Simulation summary

Task: estimate the SevenNet-0 (machine-learned potential) result for Ni₃Ag₃Sn₂ (space group #25) (+1% (010) biaxial strain).
Answer: average volume per atom 16.2 Å³ per atom

Task: estimate the LDA result for Hf2ZrTi2N5 (space group Imm2).
Answer: average volume per atom 10.5 Å³ per atom

Task: estimate the GGA-PBE result for Hf₃SiO₈ (space group #10) (at 3 gigapascals).
Answer: average volume per atom 11.4 Å³ per atom

Q: What does PBE+D3(BJ) give for BiSbTe3 (space group R3m) (+1.5% uniaxial strain along [1-100])?
A: The average volume per atom is 32.7 Å³ per atom.

Q: What does r²SCAN give for ordered Hf₀.₆Zr₀.₄C (space group #166)?
A: The N(E) within ~0.2 eV of E_F is 0.125 states/eV per atom.

Q: What does GGA-PBE give for ordered Si₀.₅Ge₀.₂₅Sn₀.₂₅ (space group #156)?
A: The average volume per atom is 24.9 Å³ per atom.

Task: estimate the HSE06 result for SrHfO₃ (space group #160).
Answer: calculated direct gap E_g,dir 5.866 eV
Experiment gives SrHfO3 (Pnma) a band gap of 6.1 eV (film, spectroscopic ellipsometry).

Q: What does PET-OMat-S (machine-learned potential) give for PdCuNiSn (space group #216)?
A: The wavenumber of the lowest-lying optical phonon at the Brillouin zone centre (negative if imaginary) is 131.2 cm⁻¹.

Q: What does r²SCAN give for Fe₃SeO₆ (space group #2)?
A: The net magnetization is 0.00 μB per atom.

Q: What does GGA-PBEsol give for B2 SiRu?
A: The bulk modulus K is 277 GPa.

Q: What does GGA-PBE give for RhCo (space group P4/mmm) (remark: doubtful: it includes the strain energy of another functional's geometry)?
A: The relative energy E_rel (reference: R3̄m ordering) is 3.640 meV per atom.

Q: What does GGA-PBE give for a 2D sheet of NbW₂S₆?
A: The N(E) within ~0.2 eV of E_F is 0.351 states/eV per atom.

Task: estimate the rigid-ion Morse (force field) result for Mg2SnSiO6 (space group R3) (+2.25% biaxial strain in the (10-10) plane, other dimensions held).
Answer: energy difference ΔE with respect to the unstrained lattice 10.74 meV per atom and average in-plane stress (σ_xx + σ_yy)/2 (tensile > 0) 6.796 GPa

Task: estimate the MACE-MPA-0 (machine-learned potential) result for MgCdZnO₃ (space group #156).
Answer: bulk modulus K 146 GPa

Task: estimate the GGA-PBE result for Be₁₂Ni (space group #139).
Answer: average volume per atom 8.2 Å³ per atom

Q: What does PBE+D3(BJ) give for WBiBr (space group #187)?
A: The N(E) within ~0.2 eV of E_F is 0.806 states/eV per atom.

Task: estimate the revTPSS result for BaAl2HfO6 (space group P4/mmm) (remark: doubtful).
Answer: direction-averaged hole mass m_h (harmonic mean) 1.862 m_0

Q: What does GGA-PBEsol give for Ag₂Li₃F₅ (space group #139) (at 6 gigapascals)?
A: The a-axis lattice constant is 2.861 angstrom, the cell parameter along the c axis is 23.60 angstrom, the theoretical density is 5.699 g/cm^3, the mean nearest-neighbour (NN) spacing is 1.996 angstrom, the shortest Ag–neighbor distance in the first coordination shell is 2.305 angstrom and the longest Ag bond length in the first coordination shell is 2.305 angstrom.

Q: What does GGA-PBEsol give for Fe₇Co₅Ni₂ (space group #10) (under uniaxial strain of -1% in the [001] direction)?
A: The net magnetization is 2.05 μB per atom.

Q: What does r²SCAN give for O3-KCrS₂ (-3.6% (0001) biaxial strain)?
A: The average volume per atom is 19.4 Å³ per atom.
Measurements on unstrained KCrS2 (R-3m) find a volume of 19.99 Å³/atom (diffraction).

Q: What does GGA-PBE give for K₂TaNbO₆ (space group #99) (-2% (001) biaxial strain) (remark: doubtful)?
A: The CBM effective mass is 0.43 m_0.

Q: What does SevenNet-0 (machine-learned potential) give for Au (space group Fm-3m)?
A: The average volume per atom is 18.1 Å³ per atom.
Experimentally, it has a volume of 16.96 Å³/atom (diffraction).

Q: What does LDA give for HfVWC₂ (space group #160)?
A: The N(E) within ~0.2 eV of E_F is 0.320 states/eV per atom.

Task: estimate the EAM (force field) result for Fe₄Co₅Pt (space group #65) (under uniaxial strain of +0.5% in the [001] direction).
Answer: energy difference ΔE with respect to the unstrained lattice 0.157 meV per atom and axial stress under uniaxial loading (tensile positive) 0.877 GPa

Q: What does EAM (force field) give for FeCoPtNi (space group #47) (-2.4% (010) biaxial strain)?
A: The energy difference ΔE with respect to the unstrained lattice is 6.385 meV per atom and the average in-plane stress (σ_xx + σ_yy)/2 (tensile > 0) is -3.946 GPa.

Task: estimate the CHGNet 0.3.0 (machine-learned potential) result for cubic perovskite BaRuO₃ (space group #221).
Answer: average volume per atom 13.4 Å³ per atom
Measurements on BaRuO3 (R-3m) find a volume of 13.78 Å³/atom (diffraction).

Q: What does r²SCAN give for ordered Sc₀.₂₅Al₀.₇₅N (space group #221) (remark: doubtful: it includes the strain energy of another functional's geometry)?
A: The formation energy per atom is -1.44 eV atom⁻¹.

Q: What does PET-OMAD-S (machine-learned potential) give for chalcopyrite CuGaTe2 (space group I-42d)?
A: The average volume per atom is 26.9 Å³ per atom.

Task: estimate the r²SCAN result for CuAl (space group #166).
Answer: average volume per atom 13.3 Å³ per atom
As measured, CuAl (C2/m) has a volume of 14.03 Å³/atom (diffraction).

Q: What does PET-MAD-S 1.6+D3(BJ) (machine-learned potential) give for CuTaS3 (space group Pnma) (-2.25% uniaxial strain along [001])?
A: The average volume per atom is 19.2 Å³ per atom.
As measured, unstrained CuTaS3 (Pnma) has a volume of 19.80 Å³/atom (diffraction).

Task: estimate the GGA-PBEsol result for BaSr₂Ti₃O₉ (space group #164) (+1.5% (0001) biaxial strain).
Answer: a-axis lattice constant 5.632 angstrom, cell parameter along the c axis 6.729 angstrom, theoretical density 5.392 g/cm^3, mean nearest-neighbour (NN) spacing 2.130 angstrom, shortest O–neighbor distance in the first coordination shell 1.971 angstrom and longest O bond length in the first coordination shell 1.980 angstrom

Task: estimate the PBE+U result for Fe6Cd4SbO12 (space group Fmm2).
Answer: net magnetization 0.00 μB per atom